Calculated properties

Ba2LaRuO6 in R-3, +1% uniaxial strain along [11-20]; DFT-r2SCAN (remark: not the ground state); lowest optical phonon frequency at Γ (imaginary shown as negative) 36.62 cm-1
CaBi2O4 (calcium bismuth oxide) in No. 166; DFT-r2SCAN; calculated Eg (direct) 2.747 eV
Mn-Pd compound MnPd3 in No. 166; DFT-HSE06; net spin moment 1.3 μ_B/atom
AlGaPSb in No. 25, +3% biaxial strain parallel to (010); DFT-r2SCAN; lowest optical phonon frequency at Γ (imaginary shown as negative) 90.47 cm-1; mean phonon thermal conductivity κph at a temperature of 300 K 24.01 W m-1 K-1; average lattice thermal conductivity of the isotopically pure crystal at 300 K 24.68 W m-1 K-1
NaIO3 in R3c; DFT-PBEsol; volume per atom 15 Å^3/atom [experiment: NaIO3 (Pna21): volume = 14.94 Å³/atom (diffraction)]
Sc2LaF3At6 in No. 8; BEEF-vdW; enthalpy of formation -2.2 eV atom⁻¹
TaAgTlKSe4 in No. 23, same cell size and shape as KTlInTaSe4; DFT-r2SCAN (remark: without LO-TO splitting); highest phonon wavenumber at q = 0 (without LO–TO splitting) 258 cm-1
Hf-Pt-Zn compound HfPtZn2 in No. 225; DFT-PBEsol; VRH Poisson's ratio 0.378
Ta-Mo compound TaMo6 in No. 166, +2% biaxial strain parallel to (0001); r2SCAN+SOC; mean density of states in a window of roughly ±0.2 eV centred on EF 0.489 states/eV per atom; strain energy 15.37 meV/atom; half-trace of the in-plane stress tensor (compression negative) 7.667 GPa
Ni4Nb4SiGe3 in No. 107; DFT-PBEsol; volume per atom 14 Å^3/atom
Ba2SnPbO6 (barium tin lead oxide) in No. 12, uniaxially strained by -2% along [100]; DFT-HSE06 (remark: without LO-TO splitting); highest phonon wavenumber at q = 0 (without LO–TO splitting) 728 cm-1
Lu-Ni-Au compound Lu3Ni2Au in No. 123; DFT-PBEsol; incompressibility 106 GPa